Computed values

| crystal | symmetry | case | theory | volume [A^3/atom] | lab value |
|---|---|---|---|---|---|
| cubic SrTiO3 | Pm-3m, no. 221 | ε_[001] = +3%, uniaxial | r2SCAN+D3(BJ) | 12 | unstrained SrTiO3 (Pm-3m): volume 11.85 Å³/atom (diffraction) |
| ZrHfS4 | P-4m2, no. 115 | - | MACE-MPA-0 (machine-learned potential) | 21 | - |